DFT (r2SCAN) predicts that zinc-blende AlAs [No. 216] has an atomic volume of 23 Å³ per atom. In experiments on AlAs (F-43m), the volume is 22.67 Å³/atom (diffraction).
DFT (PBEsol) gives CoIr2Al3 intermetallic [No. 164] a ⟨ρλ⟩ (orientational average) of 19.06 10⁻¹⁶ Ω m², a (ρλ)_ab of 18.90 10⁻¹⁶ Ω m², a ρ0λ along c of 19.40 10⁻¹⁶ Ω m², an energy of mixing ΔE_mix (reference states: CoAl and IrAl, both in space group Pm-3m) of 3.893 meV per atom, a ν_VRH of 0.301 and a longitudinal sound speed in the polycrystalline material of 5.694 km s⁻¹.
DFT (PBEsol) gives Ca at the Na position in ordered Na0.5Li0.5Ta0.5Nb0.5O3 [No. 146] (sublattice concentration 1/4) (remark: doubtful: it includes the strain energy of another functional's geometry) a substitutional energy of -2.0 eV.
r2SCAN+D3(BJ) predicts that an isolated sheet of SnZnSe2 (tin zinc selenide) [No. 160] (1 layer thick) has an electron band mass of 0.44 m_0.